First-principles data

Calculations on CuPt-ordered In2PAs (R3m) with LDA yield an average volume per atom of 26.2 Å^3/atom.
Calculations on Cd2Ta2O7 (Fd-3m) with PBE yield an average volume per atom of 13.2 Å^3/atom. When it is measured, the volume is 12.71 Å³/atom (diffraction).